- tetragonal ZnMg2O3 (space group I4/mmm): PBE+D3(BJ) hole effective mass (harmonic mean over directions) 0.848 m_e
- tetragonal Ga2PN (space group P-4m2): PBEsol volume per atom 15.4 Å³ per atom
- D022-Ga3Ti, +1% (001) biaxial strain: PBEsol bulk resistivity at room temperature 13.0 micro-ohm cm
- RhPtRuAl3 (space group P4mm): PBEsol (remark: without LO-TO splitting) highest phonon wavenumber at q = 0 (without LO–TO splitting) 403 cm⁻¹
- cubic zinc telluride, -1.5% (001) biaxial strain: PBEsol transverse elastic wave velocity in the polycrystal 2.035 km s⁻¹, Debye temperature from elastic wave velocities 224.4 K [measured: unstrained ZnTe (zincblende, F-43m): Debye temperature = 223 K (from elastic constants, low-temperature limit)]
- Na2Te (space group Fm-3m), +1.6% uniaxial strain along [110], other dimensions held: rev-vdW-DF2 theoretical bandgap 1.96 eV
- hexagonal GeSiC2 (space group P-6m2), uniaxial strain ε = -2% along [1-100]: PBE+D3(BJ) G_H 46.39 GPa, Hill Young's modulus E_H 119.6 GPa, energy relative to the unstrained structure 7.776 meV atom⁻¹, applied uniaxial stress (σ > 0 for tension) -8.447 GPa, Poisson's ratio (Hill) 0.289
- Ca3SbCl3 (space group Pm-3m): LDA (remark: without LO-TO splitting) highest phonon wavenumber at q = 0 (without LO–TO splitting) 275 cm⁻¹
- rock-salt lanthanum antimonide, -2% (001) biaxial strain: LDA (remark: doubtful) density of states N(E) averaged over approximately E_F ± 0.2 eV 0.173 states/eV per atom
- WPt2 (space group Immm): PBEsol density of states N(E) averaged over approximately E_F ± 0.2 eV 0.550 states/eV per atom, average electron speed at the Fermi level 5.689 10⁵ m/s, G_H 158.2 GPa, Hill Young's modulus E_H 408.5 GPa, Poisson's ratio (Hill) 0.291, longitudinal acoustic velocity (polycrystalline average) 5.031 km s⁻¹
- hexagonal lutetium (Lu) (space group P6_3/mmc): PBEsol lowest Γ-point phonon frequency excluding acoustic modes (imaginary reported as negative) 71.93 cm⁻¹, phonon-limited in-plane resistivity ρ_ab at 300 K 53.49 micro-ohm cm, phonon-limited resistivity along the c axis at 300 K 24.73 micro-ohm cm, e-ph coupling constant 0.575, electronic mean free path at T = 300 K 2.678 nm [measured: resistivity = 76.6 μΩ cm (in the basal plane, 295 K, handbook value), resistivity = 34.7 μΩ cm (single crystal, along c, 298 K), electron–phonon coupling constant = 0.31]
- B2 PdCu (space group Pm-3m), +3% biaxial strain in the (110) plane: r2SCAN volume per atom 13.7 Å³ per atom [measured: unstrained PdCu (Pm-3m): volume = 13.34 Å³/atom (diffraction)]
- beta-molybdenum monoboride (space group Cmcm): PBEsol lowest Γ-point phonon frequency excluding acoustic modes (imaginary reported as negative) 207.4 cm⁻¹, e-ph coupling constant 0.560, electronic mean free path at T = 300 K 6.431 nm
- cubic Laves phase Mo2Zr, -2.4% (001) biaxial strain: PBEsol D_calc 8.974 g/cm^3, mean nearest-neighbour (NN) spacing 2.753 Å, shortest Mo–neighbor distance in the first coordination shell 2.598 Å, first-shell Mo bond distance (max.) 2.672 Å, strain perpendicular to the (001) plane 3.037 % [measured: unstrained Mo2Zr (C15 Laves, Fd-3m): density = 8605 kg/m³ (polycrystal, X-ray density)]
- tetragonal Mo2PbSrO8 (space group I-4): HSE06 theoretical bandgap 4.00 eV
- CsCl-type CdCa: PET-MAD-S 1.6 (machine-learned potential) volume per atom 27.7 Å³ per atom
- hcp titanium, P = 10 GPa: PBE lowest Γ-point phonon frequency excluding acoustic modes (imaginary reported as negative) 125.2 cm⁻¹
- spinel cadmium aluminate: PET-OMat-S (machine-learned potential) volume per atom 10.9 Å³ per atom
- rhombohedral InNaSe2 (space group R-3m), P = 2 GPa: PBEsol cell length a 3.926 Å, unit cell dimension c 20.47 Å, D_calc 5.392 g/cm^3, mean nearest-neighbour (NN) spacing 2.789 Å, shortest Na–neighbor distance in the first coordination shell 2.941 Å, first-shell Na bond distance (max.) 2.941 Å [measured: InNaSe2 (R-3m) at ambient pressure: a = 3.972, c = 20.89 Å (diffraction)]
- half-Heusler AlLiSi, P = 10 GPa: PBEsol lowest Γ-point phonon frequency excluding acoustic modes (imaginary reported as negative) 401.8 cm⁻¹
- half-Heusler ScNiSb (space group F-43m), +2.4% uniaxial strain along [001]: HSE06 theoretical smallest direct gap 1.573 eV
- trigonal CdBeSSe (space group P3m1), -0.75% (0001) biaxial strain: optB86b-vdW volume per atom 20.7 Å³ per atom
- trigonal silicon disulfide (SiS2) (space group P3_221): PBEsol compression modulus 35 GPa
- Au (space group Fm-3m), at 6 GPa: PBEsol compression modulus 210 GPa [measured: Au (Fm-3m) at ambient pressure: bulk modulus = 165 GPa]
- ilmenite-type magnesium metagermanate (space group R-3): LDA hole effective mass (harmonic mean over directions) 1.924 m_e
- tetragonal GaInCdTe4 (space group I-4): LDA conduction-band effective mass 0.08 m_e
- ZB indium(III) phosphide, -0.75% (111) biaxial strain: PBEsol G_H 32.26 GPa, Hill Young's modulus E_H 83.94 GPa, energy relative to the unstrained structure 1.406 meV atom⁻¹, average in-plane stress (tensile positive) -1.093 GPa, Poisson's ratio (Hill) 0.301 [measured: unstrained InP (F-43m): Poisson's ratio = 0.292 (isotropic average of measured elastic constants); unstrained InP (zincblende, F-43m): shear modulus = 36.5 GPa (isotropic polycrystal average), Young's modulus = 93.8 GPa (isotropic polycrystal average)]
- corundum-type gallium(III) oxide: PBEsol cell length a 5.006 Å, unit cell dimension c 13.46 Å, D_calc 6.394 g/cm^3, mean nearest-neighbour (NN) spacing 1.932 Å, shortest Ga–neighbor distance in the first coordination shell 1.932 Å, first-shell Ga bond distance (max.) 2.081 Å [measured: a = 4.979, c = 13.429 Å (α (corundum type), 297 K, X-ray diffraction), density = 6.44 g/cm³ (alpha)]
- RhO2 (space group P42/mnm), -4.5% biaxial strain in the (110) plane: PBEsol strain perpendicular to the (110) plane 2.755 %
- BN (space group F-43m): PET-OMat-S (machine-learned potential) volume per atom 5.9 Å³ per atom [measured: volume = 5.91 Å³/atom (diffraction)]
- CaAlSiH (space group P3m1), -3% biaxial strain in the (0001) plane: PBEsol on HSE06 bands + spin-orbit coupling (remark: doubtful) electron mobility averaged over all directions at 300 K 187.2 cm2/V·s, electron mobility μ_n (avg. in strained plane, T = 300 K) 243.0 cm2/V·s, 300 K electron mobility, perpendicular to the plane of strain 75.39 cm2/V·s
- hcp Ag (space group P63/mmc), started as hcp: PBEsol phonon-limited in-plane resistivity ρ_ab at 300 K 2.046 micro-ohm cm, phonon-limited resistivity along the c axis at 300 K 1.913 micro-ohm cm, e-ph coupling constant 0.146, electronic mean free path at T = 300 K 43.82 nm [measured: Ag (Fm-3m): resistivity = 1.59 μΩ cm (bulk), electron–phonon coupling constant = 0.1 (empirical, from tunnelling, Tc and specific heat); Ag (cubic, Fm-3m): resistivity = 1.59 μΩ cm (293 K)]